Within PET-OMat-S (machine-learned potential), Bi5InMg2 (I4/mmm) (remark: doubtful: it relaxed to a cell whose proportions differ from the given one's by over 8%) is found to have an average volume per atom of 29.4 Å³/atom.
Within PBEsol, Cu5Ge (C2/m) ((100) plane strained biaxially by -3.6%) is found to have an average DOS within approximately ±0.2 eV of the Fermi level of 0.301 states/eV per atom, an elastic strain energy of 24.47 meV per atom and a mean biaxial stress (tension positive) of -9.042 GPa.
Within MACE-MPA-0 (machine-learned potential), AuAgLa6O12 (C2/m) is found to have an average volume per atom of 15.9 Å³/atom.
In3Ni2 (P-3m1) (under uniaxial strain of -1.2% in the [0001] direction) was studied in SCAN, where its average DOS within approximately ±0.2 eV of the Fermi level equals 0.313 states/eV per atom.
C10H10FeN4O10 (P-1) (external pressure of 1.5 GPa) was studied in rev-vdW-DF2+SOC, where its maximum atom-resolved spin moment equals 3.571 Bohr magnetons and its largest magnitude of the atomic orbital moment μ_L equals 0.157 Bohr magnetons.
ScRhCoSi2 (C2) (-1% uniaxial strain along [100]) was studied in PBEsol, where its average volume per atom equals 14.2 Å³/atom.
CuAg3V4O12 (Immm) (+3% biaxial strain in the (001) plane, other dimensions held) was studied in CHGNet 0.3.0 (machine-learned potential), where its elastic strain energy equals 25.22 meV per atom and its mean biaxial stress (tension positive) equals 12.19 GPa.
Al3Cu8CoTi4 (P4/mmm) (+1.6% biaxial strain parallel to (001), zero out-of-plane strain) was studied in HISS, where its theoretical E_g equals 0.00 eV.
Within DD-RSH-CAM, RhTeBr (P3m1) is found to have a theoretical E_g of 1.45 eV.
GaFe3Mn2S8 (R-3m) was studied in MACE-MPA-0 (machine-learned potential), where its bulk elastic modulus equals 57 GPa.
Within HSE06+D3(BJ), C3H5N3O8 (Cmc2_1) is found to have a theoretical direct band gap of 5.628 eV.
LaY2Sc3O9 (Cm) (on the lattice of LaY2Lu3O9) was studied in HSE06, where its theoretical E_g equals 4.73 eV.
Ni2Fr2Br3Cl3 (R-3m) was studied in PBEsol+SOC, where its net spin moment equals 0.11 μB per atom.
AgPt2Mg4 (R-3m) was studied in SCAN (remark: doubtful: it includes the strain energy of another functional's geometry), where its formation energy from the elements equals -0.76 eV per atom.
PtSr2O2F2 (I4/mmm) was studied in SevenNet-l3i5 (machine-learned potential), where its formation energy from the elements equals -2.55 eV per atom.
V2Zn3O8 (R-3m) ((0001) plane strained biaxially by -1%) was studied in MACE-MPA-0 (machine-learned potential), where its elastic strain energy equals 1.295 meV per atom and its mean biaxial stress (tension positive) equals -1.772 GPa.
Cd3Zn2STe4 (Cm) was studied in Stillinger-Weber (force field), where its Voigt–Reuss–Hill shear modulus equals 22.51 GPa, its Young's modulus (Voigt–Reuss–Hill average) equals 58.72 GPa, its ν (Hill average) equals 0.304, its longitudinal sound velocity v_l (polycrystalline) equals 3.764 km/s, its v_t (polycrystal) equals 1.996 km/s and its Debye temperature from elastic constants equals 214.4 K.
Sn3S4Te2 (P3m1) was studied in r²SCAN+D3(BJ), where its average DOS within approximately ±0.2 eV of the Fermi level equals 0.227 states/eV per atom.
Within r2SCAN, CuKCs4O2S (P4/mmm) is found to have a mass density of 3.809 g cm⁻³, a mean NN distance of 2.616 Å, a cell length a of 5.908 Å, a lattice constant c of 8.722 Å and an average distance from the S site to its 12 nearest neighbors of 3.847 Å.
Au2NaK3As2 (Pm) (external pressure of 2 GPa) was studied in B3LYP, where its theoretical direct band gap equals 1.966 eV.
Within PET-OMat-S (machine-learned potential), AlInPAs (Pmm2) (under uniaxial strain of +3% in the [001] direction) is found to have an elastic strain energy of 4.257 meV per atom and a uniaxial stress σ (positive in tension) of 1.905 GPa.
C10H6S2 (P-1) (in the C10H6Se2 lattice) was studied in HSE06+D3, where its theoretical direct band gap equals 3.429 eV.
stibnite Sb2S3 (Pnma) was studied in PET-OMAD-S+D3(BJ) (machine-learned potential), where its average volume per atom equals 21.8 Å³/atom. In experiments on it, the volume is 24.37 Å³/atom (diffraction).
Within r2SCAN, Y2Si2O7 (Fd-3m) (under uniaxial strain of +1% in the [110] direction) (remark: doubtful) is found to have an orientationally averaged effective hole mass (harmonic average) of 1.505 m_e.